Simulation summary

crystal	space group	case	method	remark	result	observed
nickel tellurite	P6_3	start: r²SCAN	spin-polarised G0W0@r2SCAN	-	energy of the lowest unoccupied d state above the CBM (G0W0 from r2SCAN) 0.00 eV	-
zinc selenite	Pnma	-	r2SCAN+rVV10	-	mean atomic volume 11.3 Å³ per atom	ZnSeO3 (Pbca): volume = 13.40 Å³/atom (diffraction)
KNiO	Fmmm	-	r²SCAN	-	crystallographic density Dx 3.28 g/cm^3; decomposition energy ΔEd (compound minus competing phases) 96 meV per atom; energy of cohesion 3.80 eV atom⁻¹	-
FrRb11(OCN)11(SCN)	P1	-	r2SCANh	-	formation energy per atom -1.01 eV atom⁻¹	-
Ba2InSb2F	P4_2/mcm	-	r2SCAN+rVV10	-	G 18 GPa; E 47 GPa	-
ordered W0.5Mo0.5S2	Pmma	-	HSE06	-	computed direct band gap 2.05 eV; computed energy gap including spin-orbit interaction 1.44 eV	W0.5Mo0.5S2 (alloy, P63/mmc): smallest direct gap = 1.85 eV (photoluminescence), band gap = 1.4 eV (photoluminescence at ambient conditions)
CuPt-ordered Ga2AsP	R3m	-	r²SCAN	-	crystallographic density Dx 4.74 g/cm^3; decomposition energy ΔEd (compound minus competing phases) 10 meV per atom; energy of cohesion 3.46 eV atom⁻¹	-
intermetallic PdPtHg2	Cmcm	(010) surface plane	r²SCAN	-	vacuum work function 4.83 eV	-
intermetallic Ru2NbAl	Fm-3m	(100) surface plane	r²SCAN	-	vacuum work function 3.60 eV	-
MgGeTe2	R-3m	-	r2SCAN+rVV10	-	computed direct band gap 1.52 eV	-
Ir2ZnGe2	P-4c2	(111) surface	r²SCAN	may be polar	surface energy γ 1.70 J/m2	-
intermetallic Th4AgHg	I422	(112) surface plane	r2SCAN+rVV10	-	surface energy γ 1.38 J/m2	-
BeIn15As15Te	Cm	-	r²SCAN	-	high-frequency dielectric constant ε∞ (r2SCAN) 11.97	-
iron aluminum boride (Fe7AlB6)	Pmma	-	r²SCAN	-	bulk modulus B0 227 GPa	-
NbSeF9	R3	-	r2SCAN+rVV10	-	formation energy per atom -2.68 eV atom⁻¹	-
europium gallium oxide (Eu3GaO)	P4/mbm	-	r²SCAN	-	net magnetization 0.00 μB per atom	-